beta-trigermanium tetranitride (space group P63/m, No. 176) was studied in PBE (remark: doubtful: it includes the strain energy of another functional's geometry), where its energy of formation equals -0.06 eV per atom. Experimentally, Ge3N4 (phase not stated) has a formation enthalpy of -0.0935 eV/atom (298 K).
LiO2P (space group P3m1, No. 156) was studied in PBE+D3(BJ), where its volume equals 11.9 Å³ per atom.
copper cobalt chromium oxide (CuCo2CrO4) (space group C2/m, No. 12) (+1% biaxial strain in the (001) plane) was studied in PBEsol, where its density of states within about 0.2 eV of the Fermi level equals 0.253 states/eV per atom, its spin polarisation near the Fermi level equals 11.96 %, its largest spin moment on one atom equals 3.315 μB, its energy relative to the unstrained cell equals 2.060 meV/atom and its mean in-plane stress, positive in tension equals 3.483 GPa.
Within HSE06@PBE, C6Si5Sn (space group P3m1, No. 156) is found to have a theoretical smallest direct gap of 3.367 eV.
Within HSE06@PBE, As3Ga3In2P2 (space group Cm, No. 8) (+1.5% biaxial strain in the (010) plane, other dimensions held) is found to have a theoretical band gap of 0.92 eV.
Co3Cs2N2S (space group P6/mmm, No. 191) was studied in PET-OMat-S (machine-learned potential), where its energy of formation equals 0.35 eV per atom.
Cd2ClP (space group R3m, No. 160) (+1.6% biaxial strain in the (0001) plane) was studied in PBEsol, where its lattice constant a equals 4.358 Å, its lattice constant c equals 20.25 Å, its density equals 4.356 g/cm³, its mean distance to the nearest neighbour equals 2.539 Å, its shortest distance from Cl to its first shell of neighbours equals 2.759 Å and its longest distance from Cl to its first shell of neighbours equals 3.010 Å.
An isolated sheet of SeTeW (+0.5% biaxial strain in its plane) was studied in LDA (remark: doubtful), where its electron affinity equals 4.11 eV.
zinc platinum fluoride (ZnPtF6) (space group R-3, No. 148) was studied in PBE, where its volume equals 13.3 Å³ per atom. Measurements on it find a volume of 12.37 Å³/atom (diffraction).
O8SiSn2Ti (space group P3m1, No. 156) (at 3 GPa) was studied in HSEsol, where its theoretical band gap equals 5.08 eV.
AlAs4Ga3InN (space group Cm, No. 8) was studied in PBEsol, where its volume equals 20.6 Å³ per atom.
GeN4SiZn2 (space group Pc, No. 7) (-0.5% biaxial strain in the (100) plane) was studied in HSE06@PBE, where its theoretical smallest direct gap equals 3.902 eV.